## IrO$_{6}$SbSr$_{2}$ [P2$_{1}$/c, no. 14]
DFT (r2SCAN) results
volume: 13 Å³/atom

## HgIr$_{5}$Pb$_{2}$Sn$_{4}$ [P$\bar{3}$m1, no. 164]
DFT (r2SCAN) results
volume: 21 Å³/atom

## BCTi$_{2}$ [Pmma, no. 51]
DFT (r2SCAN) results
volume: 11 Å³/atom

## O$_{13}$Ti$_{4}$WZr [C2/m, no. 12]
r2SCAN+rVV10 results
volume: 12 Å³/atom

## Ce2MgZr5N10 [Cm]
DFT (r2SCAN) results
volume: 13 Å³/atom

## PtSc6Cl10 [P-1]
DFT (r2SCAN) results
volume: 24 Å³/atom

## Ag8Ru8O27 [P-1]
DFT (r2SCAN) results
volume: 14 Å³/atom

## SrZr2CN2 [P-3m1]
DFT (r2SCAN) results
volume: 14 Å³/atom

## CuReO4 [Cmcm]
r2SCAN+U results
volume: 14 Å³/atom

## NaInSe2 [I-42d]
DFT (r2SCAN) results
volume: 30 Å³/atom
experiment: NaInSe2 (R-3m): volume = 23.79 Å³/atom (diffraction)

## BBi$_{18}$CIn$_{4}$Zr$_{30}$ [Pmc2$_{1}$, no. 26]
DFT (r2SCAN) results
volume: 23 Å³/atom

## calcium orthostannate (Ca$_{2}$SnO$_{4}$) [Pbam, no. 55]
DFT (r2SCAN) results
volume: 13 Å³/atom
experiment: volume = 13.02 Å³/atom (diffraction)

## AgHfRbSTe$_{2}$ [P2$_{1}$/m, no. 11]
DFT (r2SCAN) results
volume: 29 Å³/atom

## Ge$_{3}$Ta$_{5}$ [I4/mcm, no. 140]
DFT (r2SCAN) results
volume: 16 Å³/atom

## Al3BN4 [Pmn21]
DFT (r2SCAN) results
volume: 9 Å³/atom

## 3R-NbS2 [R3m]
r2SCAN+rVV10 results
volume: 20 Å³/atom